Mg2TeF2 (space group I4/mmm) by PET-MAD-S 1.6 (machine-learned potential) => compression modulus 67 GPa
ferroelectric LiNbO$_{3}$, (0001) in-plane biaxial strain of +2% by BLYP => calculated band-gap energy 3.24 eV; vs experiment: unstrained LiNbO3 (R3c): optical gap = 3.83 eV (optical absorption)
ZrNb$_{3}$C$_{2}$N$_{2}$ (space group P3m1, trigonal) by PBEsol (remark: without LO-TO splitting) => highest Γ-point phonon frequency 664 cm⁻¹
Cu$_{3}$Sn (space group P6$_{3}$/mmc, hexagonal), (0001) in-plane biaxial strain of +2% by HSE06 => near-Fermi-level density of states (DOS, window half-width ≈ 0.2 eV) 0.221 states/eV per atom, mean in-plane normal stress in the tension-positive convention 3.260 GPa
Al$_{3}$BN$_{4}$ (space group P$\bar{4}$3m, cubic), (110) in-plane biaxial strain of -0.5% by LDA => ΔE vs. the undeformed cell 0.769 meV per atom, mean in-plane normal stress in the tension-positive convention -2.754 GPa
YAlO$_{3}$ (space group Imma, orthorhombic), under uniaxial strain of -3% in the [100] direction by r2SCAN => longest Y bond length in the first coordination shell 2.335 angstrom, mean transverse strain ε$_{trans}$ 0.652 %
AcCuOTe (space group P4/nmm, tetragonal) by PBEsol => cell volume per atom 20.9 A^3/atom
CsKPbF$_{6}$ (space group P3m1, trigonal) by SevenNet-0 (machine-learned potential) => cell volume per atom 19.9 A^3/atom
CaCoPtO6 (space group P312) by PBEsol => compression modulus 112 GPa
K$_{2}$MgH$_{3}$F (space group Immm, orthorhombic) by PBEsol => calculated smallest valence-to-conduction band gap at the same k-point 3.772 eV
W3Ni2 (space group C2/m) by HSE06 => calculated band-gap energy 0.00 eV
CSi$_{2}$ (space group I4$_{1}$/amd, tetragonal) by LDA => cell volume per atom 12.8 A^3/atom
ordered GaP$_{0.8}$As$_{0.2}$ (space group I$\bar{4}$m2, tetragonal) by LDA (remark: doubtful: it includes the strain energy of another functional's geometry) => formation energy from the elements -0.38 eV/atom
Cr$_{7}$Al$_{2}$ (space group P$\bar{3}$m1, trigonal) by PBEsol => cell volume per atom 11.8 A^3/atom
Hf2Pt2ZnHg (space group C2/m), +0.8% biaxial strain in the (001) plane by HSE06 => near-Fermi-level density of states (DOS, window half-width ≈ 0.2 eV) 0.243 states/eV per atom, ΔE vs. the undeformed cell 1.862 meV per atom, mean in-plane normal stress in the tension-positive convention 2.030 GPa
AlNbO$_{4}$ (space group Cmmm, orthorhombic) by MACE-MPA-0 (machine-learned potential) => formation energy from the elements -2.86 eV/atom
Ca$_{3}$SeSiC$_{2}$ (space group Cmmm, orthorhombic) by PBEsol => formation energy from the elements -0.20 eV/atom
CuSiO$_{3}$ (space group Pmma, orthorhombic), (001) in-plane biaxial strain of -1% by r2SCAN+D3(BJ) (remark: not the ground state) => cell volume per atom 11.2 A^3/atom; vs experiment: unstrained CuSiO3 (R-3): volume = 15.50 Å³/atom (diffraction)
Pb$_{3}$HgTe$_{4}$ (space group Pm, monoclinic) by LDA (remark: doubtful: it includes the strain energy of another functional's geometry) => formation energy from the elements -0.13 eV/atom
CsLuTeSe (space group R3m, rhombohedral) by TASK => calculated smallest valence-to-conduction band gap at the same k-point 3.538 eV
Cu2Sb-type MnAlGe, (110) in-plane biaxial strain of +1% by r2SCAN => net magnetic moment μ 0.80 μB/atom; vs experiment: unstrained MnAlGe (Cu2Sb type, P4/nmm): saturation moment per atom = 0.567 μB
Ba$_{3}$Au$_{2}$Zn$_{2}$As$_{4}$ (space group P$\bar{3}$m1, trigonal), uniaxially strained by +3% along [1$\bar{1}$00], zero transverse strain by PBEsol => calculated band-gap energy 0.00 eV
Ta$_{4}$Au (space group I4/m, tetragonal), (110) in-plane biaxial strain of +1% by HSE06 => cell volume per atom 18.1 A^3/atom
ordered Sr$_{0.5}$Ca$_{0.5}$S (space group R$\bar{3}$m, rhombohedral) by PBEsol => formation energy from the elements -2.21 eV/atom